{"compound": "SrAu2F8", "space_group": "Pnnm", "method": "HSE06", "theoretical smallest direct gap [eV]": 4.76, "theoretical band gap with SOC [eV]": 4.56, "theoretical smallest same-k valence-to-conduction gap with SOC [eV]": 4.60}
{"compound": "Y2Cu4Ga3Al", "space_group": "P-4m2", "method": "r2SCAN", "Bader volume averaged over Y sites [Å3]": 15.9, "Bader volume averaged over Cu sites [Å3]": 18.0, "Bader volume averaged over Ga sites [Å3]": 18.0, "Bader volume averaged over Al sites [Å3]": 10.7}
{"compound": "Cu2 Pd3 Y1", "space_group": "P6/mmm, hexagonal", "method": "r2SCAN", "real relative permittivity (n² − k²) at 633 nm": -5.3, "imaginary part of the dielectric constant at a wavelength of 633 nm": 24}
{"compound": "SrCaCoF6", "space_group": "P-31c", "method": "r²SCAN+U shifted to the HSE06 gap", "direct optical absorption onset E_onset at 1 μm⁻¹ [eV]": 7.81, "theoretical energy difference ΔE (absorption onset minus band gap) [eV]": 2.55, "direct optical absorption onset E_onset at 10 μm⁻¹ [eV]": 8.22, "direct-transition absorption coefficient α(589 nm) [per μm]": 0.00, "ideal solar cell efficiency for a 0.5 μm thick absorber with direct absorption only [%]": 0.0}
{"compound": "Hg1 O10 V4", "space_group": "C2/m, monoclinic", "method": "HSE06", "magnitude of the largest V magnetic moment within atomic spheres [μ_B]": 0.39}
{"compound": "C3 Nb1 V5", "space_group": "C2/m, monoclinic", "method": "r2SCAN", "CIELAB lightness L*": 78, "CIE a*": -2, "b* value": 2, "C* value in CIELAB color space": 3}
{"compound": "Ag1 La1 Rh1", "space_group": "Pmma, orthorhombic", "method": "r2SCAN", "intraband plasma frequency [eV]": 3.43, "rms band velocity at the Fermi level [×10⁵ m/s]": 4.36, "product of electrical resistivity ρ and carrier mean free path λ [×10⁻¹⁶ Ω m²]": 19.8, "lowest plasma frequency ω_p [eV]": 3.09, "max. plasma freq. [eV]": 4.01, "resistivity–mean free path product along the best axis [×10⁻¹⁶ Ω m²]": 14.6}
{"compound": "Mg1 Si2 Th1", "space_group": "I41/amd, tetragonal", "method": "r2SCAN", "Bader volume averaged over Th sites [Å3]": 23.8, "Bader volume averaged over Mg sites [Å3]": 7.9, "Bader volume averaged over Si sites [Å3]": 25.5}
{"compound": "Ge1 N1 V2", "space_group": "R-3m, rhombohedral", "method": "r2SCAN", "NN V–N separation [Å]": 2.03, "NN V–Ge separation [Å]": 2.69}
{"compound": "Ruddlesden-Popper Ba3Zr2S7", "space_group": "I4/mmm, tetragonal", "method": "r²SCAN+rVV10", "volume per atom [A^3/atom]": 27, "measured": "volume 26.55 Å³/atom (295 K, diffraction)"}
{"compound": "KIn5I6", "space_group": "C2/m", "method": "r²SCAN+rVV10", "formation energy from the elements [eV/atom]": -0.7}
{"compound": "Na2CuInF7", "space_group": "Pnma", "method": "r²SCAN+U", "absolute value of eQV_zz/h at the indium nucleus [MHz]": 150, "max. NQR freq. (In) [MHz]": 24.1}
{"compound": "Ga2 S2 Se1", "space_group": "Cc, monoclinic", "method": "r²SCAN shifted to the HSE06 gap", "index of refraction at 589 nm along a principal axis tilted 20° from a": 2.54, "index of refraction for b-polarized light (589 nm)": 2.56, "refractive index at 51° from [001] at a wavelength of 589 nm": 2.58}
{"compound": "Y5AuSe4", "space_group": "I4/m", "method": "r2SCAN", "Y 4d contribution to N(E_F) in states per eV per Y atom": 0.40, "Au 5d contribution to N(E_F) in states per eV per Au atom": 0.036, "Se 4p contribution to N(E_F) in states per eV per Se atom": 0.043}
{"compound": "GdMgAg2", "space_group": "Fm-3m", "method": "r2SCAN", "real relative permittivity (n² − k²) at 633 nm": -7.4, "imaginary part of the dielectric constant at a wavelength of 633 nm": 9.6}
{"compound": "Au8 Mg1 Sn2", "space_group": "Immm, orthorhombic", "method": "r2SCAN", "unscreened plasma energy of the conduction electrons [eV]": 5.67, "lowest principal unscreened plasma frequency [eV]": 5.24, "quasi-static Q_LSPR (−ε_1/ε_2) at 633 nm": 1.2, "opaque-surface solar absorptance α_sol [%]": 23, "fraction of daylight transmitted by a 10-nm-thick film [%]": 27, "bandwidth of hyperbolic dispersion [eV]": 0.00}